SrPtWO$_{6}$ (P312, #149) by DFT-PBEsol -> calculated direct band gap 1.921 eV
Hf3Se4Te2 (P3m1) by r2SCAN+D3(BJ) -> a 3.820 angstrom, c 19.26 angstrom, mass density 7.551 g cm⁻³, mean NN distance 2.714 angstrom
Ba$_{3}$SrAsBiO (Imm2, #44) by SevenNet-l3i5 (machine-learned potential) -> modulus of rigidity (Hill average) 10.61 GPa, polycrystalline Young's modulus (Hill) 27.77 GPa, Γ-point frequency of the computational cell's topmost phonon branch 245.4 1/cm, mixing energy relative to Sr$_{4}$AsBiO and Ba$_{4}$AsBiO in the I4mm structure -7.470 meV/atom, Poisson's ratio (Hill) 0.309, polycrystalline longitudinal sound velocity 2.671 km/s
MgCdGa4O8 (F-43m) by DFT-r2SCAN (remark: without LO-TO splitting) -> top zone-centre optical mode 758 1/cm
SrZrPb$_{2}$O$_{7}$ (C2, #5) by SevenNet-l3i5 (machine-learned potential) (remark: without LO-TO splitting) -> top zone-centre optical mode 669 1/cm
GaAl$_{3}$Sb$_{4}$ (I$\bar{4}$2m, #121) by PET-OMAD-S (machine-learned potential) -> bulk modulus B 47 GPa
Ni3ZnAl2 (P4/mmm) by HISS -> bulk modulus B 170 GPa
La$_{2}$PdCuZn$_{4}$ (Amm2, #38) by DFT-PBEsol -> formation energy from the elements -0.43 eV/atom
ScCuSe$_{2}$ (P$\bar{3}$m1, #164) by vdW-DF3-opt2 -> formation energy from the elements -1.08 eV/atom
GaAl$_{4}$P$_{2}$As$_{3}$ (Imm2, #44) by DFT (LDA) (remark: doubtful) -> electron band mass 0.34 m_e
SICl (P1), on the lattice of SeICl by GW (G0W0 from HSE06) -> calculated VBM–CBM gap 3.46 eV
K$_{3}$Mg$_{2}$F$_{7}$ (I4/mmm, #139) by r2SCAN+D3(BJ)-ATM (remark: without LO-TO splitting) -> top zone-centre optical mode 496 1/cm
NaLiHgF$_{6}$ (P312, #149) by HSEsol -> calculated VBM–CBM gap 0.00 eV
SrMgSe$_{4}$ (I222, #23) by MACE-MPA-0 (machine-learned potential) -> V/N 26.7 Å3/atom
Gd2MnNi2 (Immm) by DFT-r2SCAN (remark: without LO-TO splitting) -> top zone-centre optical mode 206 1/cm
Ba2SiS4 (P21/m) by SevenNet-l3i5 (machine-learned potential) -> bulk modulus B 22 GPa
In$_{3}$Al$_{2}$As$_{4}$Sb (R3m, #160) by DFT-r2SCAN (remark: without LO-TO splitting) -> top zone-centre optical mode 362 1/cm
HfSn2 (I4/mmm) by DFT-HSE06 -> calculated VBM–CBM gap 0.00 eV
Pb$_{2}$ZnPdLa (I$\bar{4}$m2) by DFT-HSE06 -> density of states within about 0.2 eV of the Fermi energy 0.223 states/eV per atom
WMoSi$_{2}$ (P4mm, #99) by DFT-r2SCAN -> density of states within about 0.2 eV of the Fermi energy 0.304 states/eV per atom, Fermi velocity averaged over the Fermi surface 4.423 10⁵ m/s, Drude plasma energy ħω_p averaged over directions 3.516 eV, in-plane Drude plasma frequency 3.636 eV, c-axis Drude plasma frequency 3.262 eV, orientation-averaged ρλ product 21.20 10⁻¹⁶ Ω m²
Mg$_{3}$BN$_{3}$ (P6$_{3}$/m, #176), under 6 GPa by r2SCAN+D3(BJ) -> V/N 9.5 Å3/atom [measured: Mg3BN3 (P63/mmc) at ambient pressure: volume = 12.46 Å³/atom (diffraction)]
PbLa$_{2}$SnO$_{6}$ (R3, #146) by SCAN+rVV10 -> V/N 15.9 Å3/atom
Ti2WMoS2Se6 (Pmm2), +2% biaxial strain in the (010) plane by DFT-r2SCAN -> density of states within about 0.4 eV of the Fermi energy 0.502 states/eV per atom
SrGaAlS$_{4}$ (P4/nbm, #125) by DFT-r2SCAN -> V/N 23.6 Å3/atom
Rb2CdO2 (I4/mmm) by MACE-MPA-0 (machine-learned potential) -> formation energy from the elements -1.15 eV/atom
antiperovskite Sr$_{3}$PbO by DFT-r2SCAN -> formation energy from the elements -1.67 eV/atom
MgScY (I4mm) by DFT-PBEsol -> ρλ figure of merit for c-axis transport 27.31 10⁻¹⁶ Ω m²
Mg$_{2}$BiSbO$_{6}$ (R$\bar{3}$, #148) by HISS (remark: without LO-TO splitting) -> top zone-centre optical mode 751 1/cm
YRhPtZn (F$\bar{4}$3m, #216) by DFT-PBEsol (remark: without LO-TO splitting) -> top zone-centre optical mode 202 1/cm
Ta$_{3}$Mo$_{4}$ (R3m, #160) by DFT-r2SCAN -> density of states within about 0.2 eV of the Fermi energy 0.500 states/eV per atom
Si2Ge3C (Imm2), +0.75% shear strain between [010] and [100] by GFN1-xTB (tight binding) -> density of states within about 0.2 eV of the Fermi energy 0.028 states/eV per atom, total energy per atom referenced to zero strain 0.113 meV/atom, stress in shear 0.248 GPa
LaYV2O8 (I-4) by DFT-HSE06 -> Γ-point frequency of the computational cell's topmost phonon branch 876.9 1/cm, mixing energy relative to YVO$_{4}$ and LaVO$_{4}$ in the I41/a structure 13.06 meV/atom